Co4 Fe3 Sn2 (space group P$\bar{3}$m1), same cell size and shape as Fe$_3$Co$_4$Ge$_2$ by DFT-PBEsol → net spin moment 1.35 μ_B/atom
Cl6 In1 Na2 Sc1 (space group R3) by mTASK (remark: doubtful) → hole effective mass (harmonic mean over directions) 4.075 m_e
Bi1 Hf2 K1 O6 (space group R3) by DFT-PBEsol → cell volume per atom 13.7 Å^3/atom
Li1 O6 Pb2 Sc1 (space group R3) by MACE-MPA-0 (machine-learned potential) → cell volume per atom 13.1 Å^3/atom
C2 Ga1 In1 Lu2 O2 (space group P3m1) by DFT-PBEsol → hole effective mass (harmonic mean over directions) 0.490 m_e, polycrystalline shear modulus in the Voigt-Reuss-Hill approximation 83.33 GPa, Hill Young's modulus E$_H$ 211.2 GPa, c$_{11}$ 288.0 GPa, c$_{12}$ 76.49 GPa
Li2CdSiS3Te (space group Cm) by hybrid DFT (HSE06) → formation energy -0.94 eV atom⁻¹
Cd1 N2 Si1 (space group I$\bar{4}$2d) by DD-r2SCANH → calculated lowest direct bandgap 4.051 eV
SrWO4 (space group P2/c) by DFT-PBEsol → a 5.405 angstrom, lattice parameter b 5.790 angstrom, length of lattice vector c 5.332 angstrom, D$_{calc}$ 6.706 g cm⁻³, average nearest-neighbor distance ⟨d$_{NN}$⟩ 1.945 angstrom, interaxial angle β in the conventional cell 95.36 ° [observed: SrWO4 (scheelite, I41/a): density 6.354 g/cm³]
C4 Cl3 Co1 Ge1 O4 (space group R3), at a pressure of 2 GPa by r2SCAN+D3(BJ) → average electron effective mass 1.92 m_e
Pd2 Si3 Ti1 Zr2 (space group Cmc2$_1$), same cell size and shape as Zr$_2$TiCo$_2$Si$_3$ by r2SCAN+rVV10 → D(E) averaged from about 0.4 eV below to about 0.4 eV above E$_F$ 0.415 states/eV per atom
zircon-type scandium vanadate, +1.5% (110) biaxial strain by hybrid DFT (HSE06) → a 6.781 angstrom, length of lattice vector c 6.202 angstrom, D$_{calc}$ 3.726 g cm⁻³, average nearest-neighbor distance ⟨d$_{NN}$⟩ 1.772 angstrom, shortest O–neighbor distance in the first coordination shell 1.699 angstrom, longest O bond length in the first coordination shell 1.699 angstrom [observed: unstrained ScVO4 (I41/amd): a = 6.788, c = 6.139 Å (296 K, diffraction), density 3600 kg/m³]
Mo1 Te6 V2 (space group C2/m), +0.75% uniaxial strain parallel to [100] by optB86b-vdW → D(E) averaged from about 0.2 eV below to about 0.2 eV above E$_F$ 0.425 states/eV per atom
Cu2 Hf1 Mn1 S4 (space group I$\bar{4}$2m), +2% (010) biaxial strain by DFT (r2SCAN) → net spin moment 0.00 μ_B/atom
Hg2 Mg2 Se5 Sn1 (space group R3m) by MACE-MPA-0 (machine-learned potential) → wavenumber of the lowest-lying optical phonon at the Brillouin zone centre (negative if imaginary) -39.84 cm^-1
Rh1 Ti2 (space group I4/mmm), uniaxial [001] strain of +3%, laterally clamped by DFT (r2SCAN) → average nearest-neighbor distance ⟨d$_{NN}$⟩ 2.700 angstrom, shortest Rh–neighbor distance in the first coordination shell 2.700 angstrom, longest Rh bond length in the first coordination shell 2.700 angstrom
Ag1 Ni2 Ru4 (space group Imm2) by DFT (r2SCAN) → cell volume per atom 13.3 Å^3/atom
Ni3 Pd1 Pt1 Zr1 (space group Cc) by BEEF-vdW → calculated bandgap energy 0.00 eV
Mg2NiO4 (space group Cmmm) by DFT-PBEsol (remark: doubtful) → hole effective mass (harmonic mean over directions) 3.414 m_e
Bi1 N1 Ni1 O1 (space group P4/nmm), at a pressure of 3 GPa by DFT (r2SCAN) → a 3.741 angstrom, length of lattice vector c 7.496 angstrom, D$_{calc}$ 9.424 g cm⁻³, average nearest-neighbor distance ⟨d$_{NN}$⟩ 2.121 angstrom, shortest Bi–neighbor distance in the first coordination shell 2.288 angstrom, longest Bi bond length in the first coordination shell 2.288 angstrom
W2Zr2Se3Te5 (space group P3m1) by HSEsol → calculated bandgap energy 0.00 eV
C3 Si4 Sn3 (space group R3m) by DFT (r2SCAN) → a 3.661 angstrom, length of lattice vector c 46.38 angstrom, D$_{calc}$ 4.669 g cm⁻³, average nearest-neighbor distance ⟨d$_{NN}$⟩ 2.061 angstrom
Bi1 Cu6 Sb1 Sn2 (space group P$\bar{6}$m2) by DFT (r2SCAN) → calculated bandgap energy 0.00 eV
Nb2 Si10 Ta1 V2 (space group I4/mmm), at a pressure of 5 GPa by DFT-PBEsol → D(E) averaged from about 0.4 eV below to about 0.4 eV above E$_F$ 0.366 states/eV per atom
Cd3 Mn1 S3 Se1 (space group Amm2), -1% (001) biaxial strain by hybrid DFT (HSE06) → calculated bandgap energy 1.91 eV
Ni2Te (space group Cmcm) by HISS → calculated bandgap energy 0.00 eV
chalcopyrite AgAlS2 (space group I-42d) by BEEF-vdW → calculated bandgap energy 2.05 eV [observed: band gap 3.13 eV (chalcopyrite)]
Bi1 O4 Y1 (space group I4$_1$/amd) by LDA+U → wavenumber of the lowest-lying optical phonon at the Brillouin zone centre (negative if imaginary) -95.86 cm^-1
Mn1 Sb2 Sc3 Zr3 (space group P$\bar{6}$2m) by DFT-PBEsol → cell volume per atom 21.1 Å^3/atom
Au2 Y1 Zn5 (space group Immm), -0.75% (001) biaxial strain by PET-OMAD-S (machine-learned potential) → cell volume per atom 17.1 Å^3/atom
Mn2 Se3 (space group P2$_1$/m) by DFT-PBEsol → calculated bandgap energy 0.00 eV
F6 Pt1 Sr1 (space group Fm$\bar{3}$m), +3% (001) biaxial strain by DFT-PBEsol (remark: doubtful) → hole effective mass (harmonic mean over directions) 6.629 m_e
Ge1 O8 S2 Sr1 (space group R$\bar{3}$m) by MACE-MPA-0 (machine-learned potential) → cell volume per atom 13.1 Å^3/atom